At the DFT-r2SCAN level, Fr2AsCl5 in I4mm (-0.75% biaxial strain in the (001) plane) shows an average volume per atom of 37 A^3/atom.

According to HISS+SOC, PbCaSO6 in P312, #149 has a bulk modulus of 120 GPa.

Measurements on GaN (P63mc) at ambient pressure find a longitudinal speed of sound of 7.8 km/s (from the single-crystal elastic constants) and a transverse speed of sound of 4.44 km/s (from the single-crystal elastic constants). Measurements on GaN (wurtzite, P63mc) at ambient pressure find a Debye temperature of 600 K. According to PET-OMAD-S (machine-learned potential), cubic GaN (at 12 GPa) has an isotropic aggregate VP of 7.537 km s⁻¹, an aggregate shear-wave velocity VS of 3.950 km s⁻¹ and a Debye temperature (elastic) of 596.2 K.

According to DFT (LDA), LaK2CsI6 in R3, #146 has a single-crystal elastic constant C44 of 3.84 GPa, a Γ-point frequency of the computational cell's topmost phonon branch of 145.6 cm⁻¹, a polycrystalline Poisson's ratio ν (Hill average) of 0.386, an isotropic aggregate VP of 1.875 km s⁻¹, an aggregate shear-wave velocity VS of 0.807 km s⁻¹ and a Debye temperature (elastic) of 75.33 K.

At the DFT-PBEsol level, MgZn7S2O6 in P3m1 shows a conduction-band effective mass of 0.18 m_0.

At the DFT-r2SCAN level, TiSi in P4/mmm shows a ⟨vF⟩ of 5.300 10⁵ m/s.

At the MS-B86bl level, Zn2PdRh in P4/mmm, #123 (remark: doubtful) shows a ⟨vF⟩ of 7.674 10⁵ m/s.

According to HSE06+D3, Hg3Ga3Te2SeI3 in P31m has a calculated minimum vertical band gap of 1.537 eV.